First-principles data

LDA gives FeNiB₂ in No. 109 a N(E) within ~0.4 eV of EF of 0.523 states/eV per atom, a spin polarisation of the electronic states near the Fermi level of -40.47 % and a largest local spin magnetic moment μ_spin of 0.797 μB.
r2SCAN+rVV10 predicts that GeYGa₃Te₇ in No. 156 has a N(E) within ~0.4 eV of EF of 0.314 states/eV per atom.
GGA-PBE predicts that C14 ScMn₂ has a N(E) within ~0.4 eV of EF of 1.150 states/eV per atom.
LDA (VWN) gives ZrFe₆Ge₆ in No. 191 (-1.2% equibiaxial strain in (112̄0)) a N(E) within ~0.4 eV of EF of 1.085 states/eV per atom, a spin polarisation of the electronic states near the Fermi level of -37.22 % and a largest local spin magnetic moment μ_spin of 1.429 μB. When unstrained ZrFe6Ge6 (P6/mmm) is measured, the ordered moment is 1.96 μB (for Fe, 2 K, powder neutron diffraction).
GGA-PBE predicts that CrTiCN in No. 47 (applied [010]–[001] shear of +4.5%) has a N(E) within ~0.4 eV of EF of 0.214 states/eV per atom, a largest local spin magnetic moment μ_spin of 2.242 μB, a strain energy per atom of 10.82 meV atom⁻¹ and a τ of 8.159 GPa.
LDA gives CeC3O6H3 in R3m (+2% biaxial strain in the (0001) plane) a N(E) within ~0.4 eV of EF of 0.771 states/eV per atom, a spin polarisation of the electronic states near the Fermi level of 85.41 % and a largest local spin magnetic moment μ_spin of 0.925 μB.
GGA-PBEsol gives TiTaNbCo9 in P4mm (+2.4% biaxial strain in the (001) plane) a N(E) within ~0.4 eV of EF of 1.212 states/eV per atom and a direction-averaged in-plane stress σip (positive for tension) of 8.276 GPa.
GGA-PBEsol gives TaSn₄S₁₀ in No. 164 a N(E) within ~0.4 eV of EF of 0.164 states/eV per atom.
r²SCAN gives B2 CuPd in No. 221 (remark: doubtful) a N(E) within ~0.4 eV of EF of 0.596 states/eV per atom.
GGA-PBEsol gives Hf2WTiO8 in Pm (-0.8% biaxial strain in the (001) plane) a N(E) within ~0.4 eV of EF of 0.372 states/eV per atom, a largest local spin magnetic moment μ_spin of 0.000 μB, a strain energy per atom of 1.117 meV atom⁻¹ and a direction-averaged in-plane stress σip (positive for tension) of -2.153 GPa.
LDA (VWN) gives CaMn₂Pb₂ in No. 139 (ferromagnetic) a N(E) within ~0.4 eV of EF of 0.855 states/eV per atom, a spin polarisation of the electronic states near the Fermi level of -34.46 % and a largest local spin magnetic moment μ_spin of 3.601 μB.
r²SCAN gives Hf₄Se₅Te₃ in No. 8 (Cm atomic arrangement with 33% mixed pairs) a N(E) within ~0.4 eV of EF of 0.153 states/eV per atom.
optB88-vdW predicts that Cu2CoSiS4 in I-42m (-0.8% biaxial strain in the (001) plane) has a N(E) within ~0.4 eV of EF of 0.370 states/eV per atom and a largest local spin magnetic moment μ_spin of 2.066 μB.
r²SCAN predicts that NiCu₇In₄ in No. 164 has a N(E) within ~0.4 eV of EF of 0.253 states/eV per atom.
r²SCAN predicts that TaSi₃C₄ in No. 156 (remark: doubtful: the average over energy may be far from the value at the Fermi level itself, and can even change the other way) has a N(E) within ~0.4 eV of EF of 0.129 states/eV per atom.
GGA-PBE predicts that Nb2CN in C2/m (-1.5% biaxial strain in the (001) plane) has a N(E) within ~0.4 eV of EF of 0.422 states/eV per atom, a strain energy per atom of 9.446 meV atom⁻¹ and a direction-averaged in-plane stress σip (positive for tension) of -9.489 GPa.